Calculated properties

r2SCAN run on lead fluorochloride [P-6m2] finished: net magnetic moment μ = 0.00 Bohr magnetons per atom
PBEsol, for the best-conducting or the mean polarisation run on potassium niobium oxide (KNb₃O₇) [Pmmm], wavelength: 633, thickness: 200 finished: lowest plasmon energy for the most conductive or the average polarisation = 2.27 eV
r2SCAN run on thallium manganese thorium selenide (Tl₂Mn₂ThSe₅) [C2/m] finished: lightest principal electron mass = 2.41 m_0, electron effective mass in the heaviest direction = 10.78 m_0, electron DOS mass = 4.18 m_0, vertical energy gap from the conduction band edge to the next band up = 0.23 eV, closest approach in energy of the next band to the lowest conduction band in the vicinity of the CBM = 0.03 eV, mh* along the lightest direction = 0.43 m_0
r2SCAN run on calcium zinc silicide (CaZnSi) [F-43m] finished: volume = 20.9 A^3/atom
PBE run on costibite CoSbS [Pmn21] finished: ΔHf = -0.35 eV per atom
at 0 K, r²SCAN run on H₃OPbI₃ [R3] finished: largest linear electro-optic coefficient at constant strain = 9.84 pm/V, maximum clamped electro-optic figure of merit n³r = 69.3 pm/V, constant-strain n³r normalised by the permittivity along the field for the most favourable direction = 10.62 pm/V
r2SCAN run on BaBr2Cl4 [I4/mmm] finished: crystallographic density Dx = 2.96 g/cm³, energy relative to competing phases = 55 meV atom⁻¹, cohesive energy Ec = 2.67 eV per atom
PBE0 run on ferrous oxide [C2/c] finished: volume = 10.2 A^3/atom [measured: FeO (R-3m): volume = 10.05 Å³/atom (10 K, diffraction)]